Computed values

When wurtzite cadmium sulfide (space group #186) is calculated with PBE+D3, the calculated minimum direct band gap is 1.350 eV. Experimentally, it has a band gap of 2.58 eV (at 1.3 K).